Simulation summary

MgZnO2 (P4/mmm), (001) biaxial strain, ε = +1.5%; HSE06@PBE; calculated energy band gap 3.30 eV; vs experiment: MgZnO2 (alloy, P63mc): band gap = 4.5 eV (film)
Mn2SSe (P-6m2), at 15 GPa; DFT (PBEsol) (remark: doubtful); electronic density of states near the Fermi level (within about 0.2 eV) 0.347 states/eV per atom